Computed values

We ran r²SCAN+rVV10 on Fe<sub>3</sub>Al<sub>2</sub>Si<sub>4</sub>(010) with a Bi<sub>2</sub>Ir<sub>2</sub>O<sub>7</sub>(110) overlayer and found that its work of interfacial separation is 4.39 J/m^2, its shortest distance across the interface is 1.77 Å and its contact potential difference V<sub>CPD</sub> is 0.209 eV. When Mg<sub>3</sub>Ta/HfO<sub>2</sub> is calculated with DFT-r2SCAN (remark: a learned potential made the glass; this method failed a lab check: effective work function on HfO₂), the eWF is 3.26 eV. We ran r²SCAN+rVV10 on the (101) surface of Cu3SnTe4 in I-42m and found that its specific surface energy is 0.6 J/m^2. When Bi(01-12) with a ZrSi(010) overlayer, coincidence cell 4 is calculated with r²SCAN+rVV10, the work of interfacial separation is 0.930 J/m^2, the shortest distance across the interface is 2.76 Å and the contact potential difference V<sub>CPD</sub> is 0.483 eV. When β-Al0.25Ga1.75O3/β-Al0.75In0.25GaO3 on β-Al0.25Ga1.75O3(010) is calculated with a dielectric-dependent hybrid + spin-orbit coupling (remark: this method failed a lab check: barrier for holes), the band offset VBM(β-Al<sub>0.25</sub>Ga<sub>1.75</sub>O<sub>3</sub>) − VBM(β-Al<sub>0.75</sub>In<sub>0.25</sub>GaO<sub>3</sub>) is 0.0239 eV. When Fm-3m Al(100) on I4/mcm TlInSe2(110) is calculated with r²SCAN+rVV10 (remark: this method failed a lab check: work of separation), the work of interfacial separation is 0.347 J/m^2. When Pm-3m TmTl(111) on P63/mmc V2GaC(0001) is calculated with r²SCAN+rVV10, the work of interfacial separation is 2.89 J/m^2, the shortest distance across the interface is 2.82 Å and the contact potential difference V<sub>CPD</sub> is -0.645 eV. We ran r²SCAN+rVV10 with HSE06 band edges on the Al<sub>4</sub>CO<sub>4</sub>(010)/SnO<sub>2</sub>(101) heterojunction and found that its band offset VBM(Al<sub>4</sub>CO<sub>4</sub>) − VBM(SnO<sub>2</sub>) is 0.461 eV and its band offset CBM(Al<sub>4</sub>CO<sub>4</sub>) − CBM(SnO<sub>2</sub>) is 2.82 eV. When an YSb/GaAs(110) Schottky contact is calculated with r²SCAN with HSE06 band edges (remark: this method failed a lab check: a barrier's change between two contacts on one III–V crystal; this method failed a lab check: a barrier's change between two nitrides or other such compounds on Si or Ge), the n-type Schottky barrier is 0.710 eV and the p-type Schottky barrier is 0.515 eV. When Mg on CdTe(110) is calculated with r²SCAN with HSE06 band edges (remark: this method failed a lab check: a barrier's change between two contacts on one III–V crystal; this method failed a lab check: a barrier's change between two nitrides or other such compounds on Si or Ge), the n-type Schottky barrier is -0.136 eV and the p-type Schottky barrier is 1.38 eV. In experiments on Mg on CdTe, the Schottky barrier for electrons is 0.4 eV (low-resistivity n-type). We ran r²SCAN+rVV10 on TiC(100) with a SrPd<sub>2</sub>(100) overlayer and found that its work of interfacial separation is 2.11 J/m^2, its shortest distance across the interface is 2.03 Å and its contact potential difference V<sub>CPD</sub> is -0.826 eV. When Mg<sub>2</sub>PN<sub>3</sub>(100) with a Ca(110) overlayer is calculated with r²SCAN+rVV10, the shortest distance across the interface is 2.36 Å and the potential step due to the interface dipole is 1.06 eV. When MnFe<sub>4</sub>Ga in P-1, #2 is calculated with DFT-r2SCAN, the bulk elastic modulus is 135 GPa. We ran r²SCAN+rVV10 with HSE06 band edges on MnSb(10-10) on NaN<sub>3</sub>(11-20) (remark: this method failed a lab check: a barrier's change between two metals on one substrate) and found that its n-type Schottky barrier is 1.59 eV and its p-type Schottky barrier is 3.64 eV. We ran r²SCAN+rVV10 with HSE06 band edges on the SnS<sub>2</sub>(0001)/Sr<sub>2</sub>PdO<sub>3</sub>(001) heterojunction and found that its band offset VBM(SnS<sub>2</sub>) − VBM(Sr<sub>2</sub>PdO<sub>3</sub>) is -0.893 eV and its band offset CBM(SnS<sub>2</sub>) − CBM(Sr<sub>2</sub>PdO<sub>3</sub>) is -0.640 eV. When La<sub>8</sub>PbGe<sub>5</sub> in I-4, #82 is calculated with DFT-r2SCAN, the bulk elastic modulus is 50 GPa. We ran r²SCAN+rVV10 with HSE06 band edges on Ta(110) on BaAu<sub>2</sub>O<sub>4</sub>(112) (remark: this method failed a lab check: a barrier's change between two metals on one substrate) and found that its n-type Schottky barrier is 1.51 eV and its p-type Schottky barrier is 1.50 eV. When TiN(001) on Sr2TiO4(001) (K2NiF4 structure) is calculated with r²SCAN+rVV10 (remark: this method failed a lab check: a work of adhesion's change between two substrates), the work of separation (WoS) is 0.890 J/m^2, the work of adhesion (capped at twice the metal surface energy) is 0.887 J/m^2 and the angle of contact is 120 °. When Fd-3m Ge(110) on P63mc InN(11-20), fit 4 is calculated with r²SCAN+rVV10 with HSE06 band edges, the band offset VBM(Ge) − VBM(InN) is 1.23 eV and the band offset CBM(Ge) − CBM(InN) is 1.22 eV. When the cubic ZrO<sub>2</sub>(110)/RbDyO<sub>2</sub>(10-14) heterojunction, coincidence cell 2 is calculated with r²SCAN+rVV10 with HSE06 band edges (remark: 4f levels left out), the band offset VBM(ZrO<sub>2</sub>) − VBM(RbDyO<sub>2</sub>) is 0.239 eV and the band offset CBM(ZrO<sub>2</sub>) − CBM(RbDyO<sub>2</sub>) is 0.198 eV. When MgAg(100) with a Mo<sub>3</sub>Ge(100) overlayer is calculated with r²SCAN+rVV10, the work of interfacial separation is 2.63 J/m^2, the shortest distance across the interface is 2.59 Å and the contact potential difference V<sub>CPD</sub> is -0.176 eV. When Hf<sub>4</sub>AgZn in P4/mmm, #123 is calculated with DFT-r2SCAN, the cell volume per atom is 20 Å³ per atom. When alpha-Al<sub>2</sub>O<sub>3</sub> in R-3c, #167 (spin-restricted) is calculated with DFT-r2SCAN, the cell volume per atom is 8 Å³ per atom. Experiment gives Al2O3 (R-3c) a volume of 8.53 Å³/atom (diffraction). When the rhombohedral LaAlO<sub>3</sub>(10-14)/ZrSe<sub>3</sub>(001) heterojunction is calculated with r²SCAN+rVV10 with HSE06 band edges, the band offset VBM(LaAlO<sub>3</sub>) − VBM(ZrSe<sub>3</sub>) is -1.62 eV and the band offset CBM(LaAlO<sub>3</sub>) − CBM(ZrSe<sub>3</sub>) is 2.67 eV.